DFT results

Li2HOCl (Pnma) | GGA-PBEsol (remark: doubtful) | directionally averaged hole effective mass (harmonic mean) 3.983 mₑ
Ga2AlP3 (I-4m2), +0.75% biaxial strain in the (001) plane | GFN1-xTB (tight binding) (remark: without LO-TO splitting) | maximum zone-center phonon frequency (no LO-TO splitting) 380 1/cm
TlGaPAs (Pmm2) | GGA-PBEsol | V/N 24.7 Å3/atom
BiSb3S6, sheet | revPBE | ionization energy 5.69 eV
dhcp Al, at p = 1.5 GPa | rSCAN | density of states within about 0.2 eV of the Fermi energy 0.365 states/eV per atom | average electron speed at the Fermi level 13.57 10⁵ m/s
intermetallic Ru2CoNi (P4/mmm) | rSCAN | magnetic moment per atom 0.64 μB/atom
Ba2Sn2Se3S (I4/mmm), at p = 1 GPa | GGA-PBE | calculated band gap 0.35 eV
intermetallic In3Al (P-6m2) | SevenNet-l3i5 (machine-learned potential) | ΔE_f 0.10 eV per atom
Ga2Al3PSb4 (R3m), (0001) plane strained biaxially by -1% | LDA | strain energy 2.192 meV per atom | average in-plane stress (σ_xx + σ_yy)/2 (tensile > 0) -1.348 GPa
PtPdSi2 (Pmc21), -2% uniaxial strain along [001] | r²SCAN | largest Pd–ligand distance in the first coordination shell 2.935 Å | average transverse strain 0.619 %
InGa2P3 (indium gallium phosphide) (R3), at p = 4.5 GPa | GGA-PBE | V/N 21.4 Å3/atom
LiInTe2 (lithium indium telluride) (P3m1) | LDA | compression modulus 27 GPa
LuAgSeTe (R3m) | PBE+D3(BJ) | electron effective mass m* 0.27 mₑ
intermetallic Ta4Mo2RuCo (R-3m), (0001) plane strained biaxially by -1% | GGA-PBEsol | V/N 15.4 Å3/atom
MgZn2Te3 (magnesium zinc telluride) (P3m1) | PBE+D3(BJ) | calculated smallest valence-to-conduction band gap at the same k-point 1.219 eV
InGa2AlS6 (indium gallium aluminum sulfide) (R3) | MACE-MPA-0 (machine-learned potential) | elastic stiffness coefficient c44 16.35 GPa | Poisson's ratio (Hill) 0.375 | v_L (polycrystal) 5.260 km/s | speed of sound (shear waves, polycrystal) 2.350 km/s | elastic Debye temperature θ_D 293.8 K
monoclinic WO2, cell parameters taken from HfO2 | GGA-PBEsol | avg. NN distance r_NN 2.077 Å | mean distance d_avg of the 7 nearest atoms from the W site 2.126 Å
CdZnSe2 (cadmium zinc selenide) (R3m) | HSE06+D3(BJ) | calculated smallest valence-to-conduction band gap at the same k-point 1.603 eV [experiment: CdZnSe2 (alloy, F-43m): band gap = 2.1 eV (experimental value quoted from Adachi's 2009 compilation)]
AlB2-type YB2 (P6/mmm) | PET-OMAD-S (machine-learned potential) | V/N 11.8 Å3/atom [experiment: volume = 12.12 Å³/atom (diffraction)]
TiSe2 (titanium selenide), two-dimensional structure, biaxially strained in plane by -1.2% | GGA-PBE | calculated band gap 0.00 eV
VMoCo2Si2 (vanadium molybdenum cobalt silicide) (Pmn21), (001) plane strained biaxially by -0.75% | PET-MAD-S 1.6 (machine-learned potential) | V/N 11.9 Å3/atom
rock-salt PbTe (Fm-3m) | GGA-PBEsol | V/N 33.4 Å3/atom [experiment: volume = 33.60 Å³/atom (diffraction)]
NiPtS2 (P-3m1) | GGA-PBEsol | a-axis length 3.556 Å | length of lattice vector c 5.280 Å | density ρ 9.129 g cm⁻³ | avg. NN distance r_NN 2.417 Å
intermetallic Fe5Pd3Pt2 (R-3m) | GGA-PBEsol | magnetic moment per atom 1.72 μB/atom
intermetallic Fe3Ni2 (P4/mmm), (001) plane strained biaxially by -2% | GGA-PBEsol | (001) out-of-plane strain 1.786 %
Mg2CdSbCl3 (P4/mmm) | PET-OMAD-S (machine-learned potential) | compression modulus 49 GPa
intermetallic CoAuIn2 (Cmmm), (100) plane strained biaxially by +3% | GGA-PBE (remark: doubtful: the average over energy may be far from the value at the Fermi level itself, and can even change the other way) | density of states within about 0.4 eV of the Fermi energy 0.663 states/eV per atom | spin polarisation in the vicinity of the Fermi level -42.44 %
stibnite-type Bi2S3, (001) plane strained biaxially by +1.2% | PET-OMat-S+D3(BJ) (machine-learned potential) | strain energy 1.941 meV per atom | average in-plane stress (σ_xx + σ_yy)/2 (tensile > 0) 0.992 GPa
InBPSb (R3m) | GGA-PBE | elastic stiffness coefficient c13 30.64 GPa | elastic stiffness coefficient c33 169.6 GPa | elastic stiffness coefficient c44 36.02 GPa | Poisson's ratio (Hill) 0.235 | Vickers hardness (empirical model) 6.694 GPa | v_L (polycrystal) 4.971 km/s
HfTi2N3 (hafnium titanium nitride) (P-3m1) | MACE-MPA-0 (machine-learned potential) | V/N 10.3 Å3/atom
MoS2 (molybdenum sulfide), two-dimensional structure, uniaxial Δa/a_0 = +3%, with a the shortest lattice vector | HSE | calculated band gap 2.14 eV
cubic ZrO2, at p = 6 GPa | GGA-PBE | lowest ω_opt(Γ) (< 0 if imaginary) 247.3 1/cm | one-third of the trace of the high-frequency dielectric tensor 5.782 | polarization-averaged long-wavelength refractive index 2.405 | birefringence (n_e − n_o) 0.000 [experiment: ZrO2 (cubic, Fm-3m) at ambient pressure: electronic permittivity = 4.8, refractive index = 2.16; ZrO2 (phase not stated) at ambient pressure: size of the birefringence = 0.07]